Calculated properties

crystal  symmetry  functional  result  observed
Li14Si3O13  #5  r2SCAN  r2SCAN high-frequency relative permittivity 2.59  -
TlBi2O4Br  Pba2  r²SCAN+rVV10  crystal density 8.86 g/cc; ΔE vs. competing phases 197 meV atom⁻¹; atomisation energy per atom 3.54 eV atom⁻¹  -
RbNiBr3  #221  r²SCAN+rVV10  volume per atom 26.5 Å3/atom  RbNiBr3 (P63/mmc): volume = 28.40 Å³/atom (diffraction)
SrNi2F6  #225  r²SCAN+U  maximum local moment m_max 1.72 μB; saturation magnetization 0.00 T; lowest energy among non-FM spin configurations, referenced to FM -84 meV per magnetic atom  -